Computed values

Q: What does GGA-PBEsol give for BaCaTi2O6 (Imm2) (-1% biaxial strain in the (001) plane)?
A: The electron band mass is 0.80 mₑ.

Task: estimate the MACE-MPA-0 (machine-learned potential) result for LaScO$_{3}$ (P3m1, no. 156).
Answer: mean atomic volume 14.3 Å^3/atom
In experiments on LaScO3 (Pnma), the volume is 13.31 Å³/atom (diffraction).

Q: What does SevenNet-l3i5 (machine-learned potential) give for NiAs-type MnSe?
A: The frequency of the lowest Γ-point optical mode (negative values denote imaginary frequencies) is 125.8 cm^-1.

Q: What does GGA-PBEsol give for Li2TaNbO6 (P4/mmm) (remark: doubtful)?
A: The hole eff. mass (directional harmonic avg.) is 1.786 mₑ.

Q: What does GGA-PBE give for Li$_{4}$AgBr$_{5}$ (I4/mmm, no. 139) (on the lattice of Li4AgCl5)?
A: The average nearest-neighbor distance is 2.582 angstrom and the mean bond length between the Br site and its 6 nearest neighbours is 2.650 angstrom.

Task: estimate the SCAN result for Zn4WO7 (F-43m) (+2% biaxial strain in the (111) plane) (remark: doubtful: it includes the strain energy of another functional's geometry).
Answer: energy difference ΔE with respect to the unstrained lattice -4.887 meV per atom

Task: estimate the LDA result for ThFe$_{2}$ (Fd$\bar{3}$m, no. 227) (spins ferromagnetic).
Answer: formation energy -0.10 eV atom⁻¹

Q: What does PBE+U give for LaCo$_{4}$Ni$_{3}$O$_{12}$ (Im$\bar{3}$, no. 204)?
A: The largest local spin magnetic moment μ$_{spin}$ is 1.770 Bohr magnetons.

Task: estimate the GGA-PBEsol result for CoAu$_{2}$Ag (C2/m, no. 12).
Answer: min. Co–1NN distance 2.681 angstrom and largest Co–ligand distance in the first coordination shell 2.852 angstrom

Task: estimate the GGA-PBE result for BaPbTi$_{2}$O$_{6}$ (Pmm2, no. 25) (-1.5% biaxial strain in the (001) plane) (remark: doubtful).
Answer: electron band mass 0.70 mₑ

Q: What does PET-OMat-S (machine-learned potential) give for HfCrN2 (Imm2)?
A: The incompressibility is 233 GPa.

Task: estimate the PET-OMat-S+D3(BJ) (machine-learned potential) result for K$_{3}$Cl$_{2}$Br (Immm, no. 71).
Answer: formation energy -2.15 eV atom⁻¹

Task: estimate the PET-OMat-S (machine-learned potential) result for MgSc$_{2}$Ga$_{2}$ (P4/mbm, no. 127) (remark: doubtful: it relaxed to a cell whose proportions differ from the given one's by over 8%).
Answer: mean atomic volume 20.1 Å^3/atom
As measured, MgSc2Ga2 (P4/mbm) has a volume of 20.07 Å³/atom (293 K, diffraction).

Q: What does GGA-PBEsol give for LiAgCu (Imma, no. 74)?
A: The computed energy gap is 0.00 eV.

Q: What does GGA-PBE give for GaAl$_{2}$PAs$_{2}$ (P3m1, no. 156)?
A: The computed energy gap is 1.21 eV.

Task: estimate the GGA-PBE result for WMoN2 (Imm2) (+2% uniaxial strain along [100]).
Answer: mean atomic volume 10.4 Å^3/atom

Q: What does r2SCAN+rVV10 give for ScAlO$_{3}$ (Cm, no. 8) (remark: doubtful: it includes the strain energy of another functional's geometry)?
A: The formation energy is -3.52 eV atom⁻¹.

Q: What does rev-vdW-DF2 give for ScInH$_{2}$F$_{2}$ (R3m, no. 160)?
A: The hole eff. mass (directional harmonic avg.) is 0.613 mₑ.

Task: estimate the PET-OMat-S (machine-learned potential) result for 2H-CuAlO$_{2}$ (P6$_{3}$/mmc, no. 194) (-3.6% biaxial strain in the (0001) plane) (remark: without LO-TO splitting).
Answer: highest-frequency Γ mode without LO–TO splitting 848 cm^-1
In the lab, unstrained CuAlO2 (delafossite 3R, R-3m) shows a highest zone-centre phonon of 773 cm⁻¹ (powder, 300 K, Raman spectroscopy).

Q: What does GFN1-xTB (tight binding) give for Ag$_{3}$AuCl$_{4}$ (I4/mmm, no. 139) (remark: doubtful: it relaxed to a cell whose proportions differ from the given one's by over 8%)?
A: The frequency of the lowest Γ-point optical mode (negative values denote imaginary frequencies) is 18.78 cm^-1.

Task: estimate the GGA-PBEsol result for Fe2PtPd (P4/mmm) (spins alternating (100) planes).
Answer: net magnetization 0.00 μ_B/atom

Task: estimate the MACE-MPA-0 (machine-learned potential) result for SnSi$_{3}$O$_{8}$ (Fmm2, no. 42).
Answer: mean atomic volume 20.2 Å^3/atom

Task: estimate the MS2 result for PtS (P4$_{2}$/mmc, no. 131).
Answer: computed direct band gap 0.652 eV
Experiment gives it a band gap of 0.64 eV (thermal gap).

Task: estimate the GW (G₀W₀@PBE) result for SiGe (Pmm2, no. 25).
Answer: computed energy gap 0.78 eV
In experiments on Si0.5Ge0.5 (alloy, amorphous), the optical gap is 1.45 eV (film, hydrogenated a-Si,Ge:H, about 50 at.% Ge, glow discharge, Tauc plot).